Computed values

With RPA@r2SCAN, we obtain for cubic H6LiRb2Sc (space group Fm-3m, no. 225) (remark: doubtful: it includes the strain energy of another functional's geometry) an energy of formation of -0.39 eV per atom.
With OFR2, we obtain for hexagonal Ni7Pt (space group P-6m2, no. 187) (remark: doubtful: it includes the strain energy of another functional's geometry) an energy of formation of 0.01 eV per atom.
Calculations on cubic FeNi4Y (space group F-43m, no. 216) with r2SCAN meta-GGA yield a density of 7.876 g/cm³, a mean distance to the nearest neighbour of 2.539 Å, a lattice constant a of 6.840 Å and a mean distance from the Fe site to its 16 nearest neighbours of 2.865 Å.
Calculations on hexagonal IrSbZr (space group P-62m, no. 189) with PET-MAD-S 1.6 (machine-learned potential) yield a shear modulus (Hill average) of 45.52 GPa, a Young's modulus (Hill average) of 125.0 GPa, an elastic constant C11 of 225.4 GPa, an elastic constant C12 of 162.3 GPa, an elastic constant C13 of 124.2 GPa and an elastic constant C33 of 218.3 GPa.
Calculations on TaCu5 (space group P4/mmm) with ADP (force field) yield a lowest optical phonon at the zone centre (negative if imaginary) of 96.76 cm⁻¹.
Calculations on rhombohedral AsBGaP (space group R3m, no. 160) ((0001) biaxial strain, ε_∥ = +2.4%, ε_⊥ = 0) with HSE06 hybrid DFT yield a mean distance to the nearest neighbour of 2.118 Å, a shortest distance from P to its first shell of neighbours of 1.963 Å and a longest distance from P to its first shell of neighbours of 1.963 Å.
Calculations on C6H6N2OSe2 (space group P21) with DFT-LDA (remark: doubtful) yield a hole mass (harmonic mean over directions) of 2.071 m_e.
Calculations on tetragonal Ge3O8Sn5 (space group I4mm, no. 107) with HSE06 hybrid DFT yield a calculated smallest direct gap of 1.121 eV and a median energy of the optical transitions of 5.235 eV.
With TASK, we obtain for tetragonal CuNiSe4Zn2 (space group I-42m, no. 121) a calculated band gap of 0.00 eV.
With r2SCAN meta-GGA, we obtain for monoclinic HfPt2S8Sn (space group C2/c, no. 15) a volume of 21.7 Å³ per atom.
As measured, C6F15P (R-3) at ambient pressure has a volume of 12.85 Å³/atom (100 K, diffraction). Calculations on rhombohedral C6F15P (space group R-3, no. 148) (P = 6 GPa) with r2SCAN+D3(BJ) yield a volume of 10.1 Å³ per atom.
Calculations on tetragonal Ba2GeO6Zr (space group P4/mmm, no. 123) with DFT (PBEsol) yield an energy of formation of -2.88 eV per atom.
With DFT (PBEsol), we obtain for orthorhombic Au2Se4SiZn (space group Pmn2_1, no. 31) (-1% strain applied along the [001] axis) a calculated band gap of 0.71 eV.
Calculations on trigonal BiLaO3 (space group P-3m1, no. 164) (in the YBiO3 lattice) with DFT (PBEsol) yield a mean electron mass of 0.79 electron masses.
With HSE06 hybrid DFT, we obtain for tetragonal AsCe2Cl2I (space group P4mm, no. 99) a largest spin moment on one atom of 0.988 μB.
Calculations on TiNi7 (space group P-6m2) (on the lattice of VNi7) with DFT (PBEsol) (remark: doubtful) yield a density of states within about 0.2 eV of the Fermi level of 1.485 states/eV per atom and a spin polarisation near the Fermi level of -42.45 %.